Calculated properties

Within r²SCAN, Si$_{2}$C in P-3m1 (remark: doubtful: it includes the strain energy of another functional's geometry) is found to have a formation energy per atom of 1.1 eV/atom. Within GGA-PBEsol, Si$_{2}$CN$_{4}$ in Aea2 (+2.4% biaxial strain in the (001) plane, other dimensions held) is found to have an avg. in-plane stress (+ = tension) of 10.15 GPa. CoCu$_{3}$ in Pmm2 was studied in PET-OMat-S (machine-learned potential), where its lowest Γ-point phonon frequency excluding acoustic modes (imaginary reported as negative) equals 107.3 cm⁻¹. MgPbS$_{2}$ in P3m1 was studied in MACE-MPA-0 (machine-learned potential), where its lowest Γ-point phonon frequency excluding acoustic modes (imaginary reported as negative) equals 38.64 cm⁻¹. Within PBEsol+D3(BJ), CdAs$_{2}$ in I4$_{1}$22 (+2% biaxial strain in the (001) plane, other dimensions held) is found to have an energy relative to the unstrained structure of 5.432 meV per atom and an avg. in-plane stress (+ = tension) of 1.872 GPa. ordered CdS$_{0.5}$Se$_{0.5}$ in P3m1 was studied in GGA-PBEsol, where its average volume per atom equals 26 A^3/atom. LaRu3GeSi in P6/mmm was studied in LDA, where its density of states N(E) averaged over approximately E$_{F}$ ± 0.4 eV equals 0.860 states/eV per atom. InCdYO$_{4}$ in R3m (at 7.5 GPa) was studied in HSEsol, where its calculated lowest direct band-gap energy E$_{dir}$ equals 2.485 eV. Rb5LiS6 in Amm2, No. 38 was studied in r²SCAN (remark: doubtful), where its harmonic average of the effective mass of holes over crystal directions equals 3.846 m_0. Within GW (G0W0 from LDA), ordered In$_{0.5}$Al$_{0.5}$Sb in P-4m2 (+1% uniaxial strain along [100], other dimensions held) is found to have a calculated lowest direct band-gap energy E$_{dir}$ of 0.861 eV. Within GGA-PBE, GaIn$_{2}$ScN$_{4}$ in P3m1 is found to have a harmonic average of the effective mass of holes over crystal directions of 0.650 m_0. SnCO4 in C2/m was studied in r²SCAN, where its effective mass of electrons equals 0.51 m_0. In experiments on MoSi2 (P6222), a = 4.596, c = 6.55 Å (CrSi2 type, hexagonal, 300 K) and the density is 6.32 g/cm³ (β, CrSi2 type). β-MoSi2 in P6222 was studied in GGA-PBE, where its a-axis lattice constant equals 4.613 Å, its lattice constant c equals 6.609 Å, its mass density equals 6.221 g/cm3 and its average nearest-neighbor distance equals 2.569 Å. Measurements on unstrained Ba2SmCu3O7 (Pmmm) find a volume of 13.57 Å³/atom (diffraction). Within PET-OMat-S (machine-learned potential), Ba2SmCu3O7 in Pmmm (-3% biaxial strain in the (001) plane) is found to have an average volume per atom of 13 A^3/atom. ordered Sc$_{0.75}$In$_{0.25}$N in C2/m (C2/m order with 42% unlike pairs) was studied in PET-MAD-S 1.6 (machine-learned potential), where its total energy with respect to the C2/m configuration with 46% unlike-atom pairs equals 2.659 meV per atom. Cs4RhCuC4 in P-3m1 (+4.5% biaxial strain in the (11-20) plane) was studied in GGA-PBEsol, where its average volume per atom equals 29 A^3/atom.